Experimentally, YTaO4 (C2/c) at ambient pressure has a band gap of 5.0 eV (transmittance). Within PBE0@PBE, yttrium tantalate (P-4m2) (at p = 4 GPa) is found to have a calculated minimum direct band gap of 5.473 eV. Within LDA, CuGa5Se8 (P-42m) is found to have a calculated minimum direct band gap of 0.432 eV. In experiments on La2O3 (C-form, Ia-3), the optical gap is 5.6 eV (film, onset of strong absorption, UV absorption edge). lanthanum oxide (P6/mmm) (+2% equibiaxial strain in (0001)) was studied in HSE06@PBE, where its calculated minimum direct band gap equals 3.496 eV. In3AlAs4 (P3m1) was studied in HSE03, where its calculated minimum direct band gap equals 0.457 eV. Within GGA-PBEsol, Y3InN4 (I4/mmm) is found to have a calculated minimum direct band gap of 0.813 eV. Experimentally, unstrained GaN (2H, P63mc) has a band gap of 3.4 eV. Within HSE06@PBE, α-gallium nitride (+1% equibiaxial strain in (0001)) is found to have a calculated minimum direct band gap of 3.085 eV. A two-dimensional (2D) nanosheet of CaZnCl4 (lattice parameters set to CaCdCl4 values) was studied in HSE06@PBE, where its calculated minimum direct band gap equals 5.399 eV. Experiment gives unstrained TiO2 (rutile, P42/mnm) a smallest direct gap of 3.2 eV. Within HSEsol, rutile titanium dioxide (P4_2/mnm) (-3% equibiaxial strain in (001)) is found to have a calculated minimum direct band gap of 3.347 eV.